Calculated properties

Compound, Symmetry, Case, Method, Remark, Result, experiment
ordered Sn₀.₇₅Ge₀.₂₅O₂, Cmmm, "gallium at the tin position (GaSn) (site 1 of 2), 1 in 6", DFT (PBEsol), -, "lattice parameter along the a axis 6.581 Å; b lattice parameter 6.629 Å; lattice parameter c 6.210 Å; doped-site bond distance d_avg, averaged over the 6 nearest neighbours 1.999 Å; relative change in volume per atom -1.702 %", -
ScTaB2, Pmn21, -, DFT (PBEsol), -, formation enthalpy -0.67 eV atom⁻¹, -
ZrO₂, -, "thin film exposing the (100) face, about 7 Å thick", DFT (PBEsol), -, lattice parameter along the a axis 3.585 Å; b lattice parameter 5.178 Å; mean distance to the closest neighbouring atom 2.012 Å; geometric thickness (center to center of the outermost atoms) 5.678 Å, -
Ta2NbN3, P3, "Pb substituting for Nb (3-fold site), 1 in 6", r2SCAN meta-GGA, doubtful: it includes the strain energy of another functional's geometry, ΔE_sub 5.76 eV, -
LuYIr₆B₄, P6/mmm, -, DFT (PBE), -, formation enthalpy -0.65 eV atom⁻¹, -
LaYAl₂O₆, R32, -, DFT (PBE), -, conduction-band effective mass 1.45 m0, -
BiSeI, Pnma, -, DFT (PBE), -, computed largest gap near EF 1.581 eV; computed occupied-unoccupied gap 1.581 eV, "band gap = 1.29 eV (powder, diffuse reflectance)"
ordered WS₀.₅Se₁.₅, P1̄, "neutral sulfur vacancy (VS), 24-atom cell, from the pure elements", PET-OMat-S+D3(BJ) (machine-learned potential), -, formation energy 3.87 eV, -
Ta₂CS₂, -, 2D sheet, r2SCAN meta-GGA, -, D(E) averaged from about 0.4 eV below to about 0.4 eV above EF 0.251 states/eV per atom, -
ordered LuTa₀.₅Nb₀.₅O₄, P2, "bromine at the oxygen position (BrO) (site 1 of 4), 1 in 16", BLYP, doubtful: it includes the strain energy of another functional's geometry, ΔE_sub 5.83 eV, -
ordered Mg₀.₂Zn₀.₈O, Cm, "neutral zinc vacancy (VZn) (site 3 of 4), 30-atom cell", DFT (PBEsol), -, average outward displacement of the defect's nearest neighbors 0.208 Å; maximum host-atom displacement 0.237 Å, -
cristobalite-type BPO₄, -, "neutral boron vacancy (VB), 30-atom cell", r2SCAN meta-GGA, -, net magnetic moment of the simulation cell (spin only) 3.001 μB; maximum atom-resolved spin moment 0.534 μB, -
CsCl, Pm3̄m, "(110) surface plane, 8.4 Å film", HSE06@PBE, -, electron affinity 0.78 eV, -
RhCo₄, I4/m, "(110) surface plane, 11.9 Å film", RPBE, doubtful: it includes the strain energy of another functional's geometry, specific surface energy 2.53 J m⁻², -
wurtzite CdS, P63mc, "(11-20) surface, 8.3 Å film", DFT (PBE), -, electron affinity 4.22 eV, "CdS (P63mc): electron affinity = 4.8 eV (single crystal, photoemission)"
PtNiGe₂, Pmn2₁, "(100) surface plane, 7.2 Å film", DFT (PBEsol), -, D(E) averaged from about 0.4 eV below to about 0.4 eV above EF 0.503 states/eV per atom, -
CaY₂Te₂Se₂, P2/m, -, GW (G0W0@PBEsol), -, computed energy gap 1.88 eV, -
BN, F-43m, -, rSCAN, doubtful: it includes the strain energy of another functional's geometry, formation enthalpy -1.38 eV atom⁻¹, "formation enthalpy = -266.8 kJ/mol (cubic (c-BN), 298 K, fluorine combustion calorimetry)"
BiSbTe3, Cm, -, PBE+D3(BJ), -, lattice parameter along the a axis 20.23 Å; b lattice parameter 4.327 Å; lattice parameter c 14.17 Å; volumetric mass density 7.276 g/cm³; mean distance to the closest neighbouring atom 3.051 Å; conventional unit-cell parameter β 128.0 deg, -
ilmenite CdSnO₃, -, "(0001) surface plane, 10.0 Å film", DFT (PBEsol), -, electron affinity 4.79 eV, -
Sc₃In₂AlN₆, C2/m, "(100) surface plane, 14.3 Å film", revPBE, doubtful: it includes the strain energy of another functional's geometry, specific surface energy 1.74 J m⁻², -
Ca₃La, Pm3̄m, -, r2SCAN+D3(BJ), doubtful, D(E) averaged from about 0.4 eV below to about 0.4 eV above EF 1.598 states/eV per atom, -
Ge2BiSbTe5, Cm, -, PET-OMat-S (machine-learned potential), doubtful: the cell and its end members may not have kept one structure, "E_mix (ref. Ge₂Bi₂Te₅ and Ge₂Sb₂Te₅, both Cm) 1.327 meV per atom", -
Ti₄O₅, I4/m, "fluorine at the oxygen position (FO) (5-fold site), 1 in 20", r2SCAN+D3(BJ)-ATM, -, D(E) averaged from about 0.4 eV below to about 0.4 eV above EF 0.393 states/eV per atom, -